Calculated properties

Task: estimate the DFT-PBEsol result for β-pyrochlore CsW<sub>2</sub>O<sub>6</sub> (-1.5% equibiaxial strain in (001)).
Answer: D(E) averaged from about 0.4 eV below to about 0.4 eV above E<sub>F</sub> 0.502 states/eV per atom, E<sub>strained</sub> − E<sub>unstrained</sub> 5.851 meV per atom and average of the two in-plane principal stresses (tension taken as positive) -3.887 GPa

Q: What does DFT-PBEsol give for ordered In<sub>0.75</sub>Ga<sub>0.25</sub>AlO<sub>3</sub> in R3 (at 20 GPa) (remark: doubtful)?
A: The orientationally averaged effective hole mass (harmonic average) is 2.851 m_0.

Q: What does HSE06@PBE give for a two-dimensional structure of NbOBrI (under an in-plane biaxial strain of +1.5%)?
A: The computed direct gap E<sub>g</sub>,dir is 2.039 eV.

Task: estimate the DFT-PBEsol result for Ce<sub>3</sub>TiO<sub>8</sub> in C2/m.
Answer: formation energy per atom -3.26 eV atom⁻¹

As measured, unstrained ZnO (P63mc) has a band gap of 3.2 eV (bulk).
Task: estimate the GLLB-SC result for wurtzite ZnO (+1.5% shear, axes [11-20] and [0001]).
Answer: computed direct gap E<sub>g</sub>,dir 2.378 eV

Experimentally, HgCr2S4 (Fd-3m) has a saturation moment per atom of 0.8571 μB (2 K, SQUID magnetometry).
Q: What does DFT (LDA) give for spinel HgCr<sub>2</sub>S<sub>4</sub>?
A: The magnetic moment per atom is 0.85 μB/atom.

Q: What does DFT-r2SCAN give for ordered Mg<sub>0.25</sub>Cd<sub>0.75</sub>O in Amm2?
A: The formation energy per atom is -1.57 eV atom⁻¹.

Q: What does Stillinger-Weber (force field) give for Zn2CdS3 in Cmc21?
A: The V/N is 21.4 A^3/atom.